Computed values

Crystal; Space group; System; Theory; Remark; Result; measured
Ni₂Pd₁₃; #2; (100) surface, 9.3 Å film; r2SCAN; -; "nearest-neighbor distance averaged over all atoms 2.626 Å; slab thickness between the outermost nuclei 8.668 Å; smallest interatomic separation 2.521 Å"; -
F₅SrTi; #15; Zr replacing Ti (Zr_Ti), 1 in 4; SevenNet-l3i5 (machine-learned potential); -; substitutional energy -0.2 eV; -
Cr3Si-type AlNb₃; -; Li replacing Al (Li_Al), 25% Li; HSE06; -; density of states within about 0.4 eV of the Fermi energy 0.964 states/eV per atom; -
SrCaAg2O4; P-1; -; PBEsol; -; "hole effective mass (harmonic mean over directions) 0.679 m0; G_VRH 39.75 GPa; aggregate Young's modulus Y (VRH) 104.9 GPa; maximum phonon frequency at Γ (simulation cell) 504.8 cm-1; SrAgO₂–CaAgO₂ mixing energy (C2/m endmembers as reference) 4.553 meV per atom; Poisson's ratio (Hill) 0.319"; -
Hf₃IrSb₂Zr₃; #157; -; MS-PBEl; -; density of states within about 0.4 eV of the Fermi energy 0.738 states/eV per atom; -
chalcopyrite As₂MgSi; -; -; DD-r²SCANH; -; "computed largest gap near EF 2.037 eV; computed ε(lowest unoccupied) − ε(highest occupied) 2.037 eV"; band gap = 1.83 eV
CaF₆Mn; #12; (100) surface, 3.9 Å film; r2SCAN; -; γ_surf 0.4 J m⁻²; -
La3Al4GaSnO14; C2; -; HSE06; -; enthalpy of formation -3.1 eV per atom; -
MnRhSe₄; #10; isolated sheet, 1 layer; LDA; -; "density of states within about 0.2 eV of the Fermi energy 0.574 states/eV per atom; spin polarization near the Fermi level -6.08 %; largest atomic spin magnetic moment 2.837 μ_B"; -
NiSi₃Zr₃; #12; -; r2SCAN; -; "lattice constant a 9.859 Å; lattice constant b 3.849 Å; c lattice constant 12.95 Å; conventional unit-cell parameter β 110.1 degrees"; -
AlAuSc; #190; -; HSE06; -; density of states within about 0.4 eV of the Fermi energy 0.338 states/eV per atom; -
Cu₂O; #63; (100) surface, 7.4 Å film; vdW-DF3-opt2; -; electron affinity (EA) 4.6 eV; Cu2O (cuprite, Pn-3m): electron affinity = 3.1 eV (300 K, approximate)
Ga₈N₅P₃; #156; -; HSE06; -; "computed largest gap near EF 0.233 eV; computed ε(lowest unoccupied) − ε(highest occupied) 0.233 eV"; -
Ca₂GaGe₄Zn₃; #21; -; LDA; -; density of states within about 0.4 eV of the Fermi energy 0.248 states/eV per atom; -
GaPd₂RhSc₄; #166; Ag replacing Pd (Ag_Pd), 1 in 8; r²SCAN+SOC; -; density of states within about 0.4 eV of the Fermi energy 0.560 states/eV per atom; -
ordered In₀.₁₂₅Ga₀.₈₇₅As₀.₁₂₅P₀.₈₇₅; #6; middle pair; HSE06; doubtful: the cells may differ in a second way, such as a distortion that only some of them made, so their differences needn't come from the stated change; defect–defect interaction energy (negative if attractive) 0.093 eV; -
MoNbS₃Se; #6; isolated sheet, 1 layer; rVV10; doubtful; work function 5.9 eV; -
Ni₃Rh; #194; (0001) surface, 8.2 Å film; r2SCAN; -; magnetic moment 0.9 μB per atom; -
KO₆Ru₂Sc; #44; (100) surface, 5.6 Å film; HSE06; -; largest atomic spin magnetic moment 1.145 μ_B; -
AgCuGa₄VZr; #25; -; MACE-MPA-0 (machine-learned potential); -; cell volume per atom 17 Å3/atom; -
Al₃Ca₃Sn₂Zn; #157; Ge replacing Sn (Ge_Sn), 1 in 12; HSE06; -; density of states within about 0.4 eV of the Fermi energy 0.288 states/eV per atom; -
CuPS3; P42/mnm; Sn substituting for P, 1 in 8; HSE06; -; substitutional energy 0.8 eV; -
V2MoMn; P4/mmm; neutral Mo-on-Mn antisite, 32-atom cell; r2SCAN; -; "mean outward displacement of first-shell atoms from the defect site 0.044 Å; max. displacement of host atoms 0.044 Å"; -
GeIrMg; #129; -; r2SCAN; -; cell volume per atom 17 Å3/atom; -
Fr₃SeTe; #143; -; HSE06; -; "computed largest gap near EF 1.817 eV; computed ε(lowest unoccupied) − ε(highest occupied) 1.817 eV"; -
Ba3PbCu4Te8; I4mm; -; r2SCAN; doubtful: the cell and its end members may not have kept one structure; BaCuTe₂–PbCuTe₂ mixing energy (P4/nmm endmembers as reference) -4.083 meV per atom; -
Bi₂GeS₂Te₂; #160; isolated sheet, 1 layer; HSE06; doubtful; ionization potential 5.1 eV; -
Cd₂MgSSe₂; #44; (100) surface, 12.6 Å film; vdW-DF; doubtful: it includes the strain energy of another functional's geometry; γ_surf 0.5 J m⁻²; -
InSb₂Zr; #38; -; AM05; doubtful: it includes the strain energy of another functional's geometry; enthalpy of formation -0.4 eV per atom; -
BPt₂Rh; #59; (100) surface, 6.9 Å film; PBEsol; -; density of states within about 0.2 eV of the Fermi energy 0.826 states/eV per atom; -
Cs₂SnTe₄Zn; #121; -; LDA; -; "computed largest gap near EF 0.796 eV; computed ε(lowest unoccupied) − ε(highest occupied) 0.796 eV"; -
PtS₃Se₃Sn₂; #156; Ge replacing Sn (Ge_Sn) (site 2 of 2), 1 in 8; MACE-MPA-0+D3(BJ) (machine-learned potential); -; substitutional energy 0.7 eV; -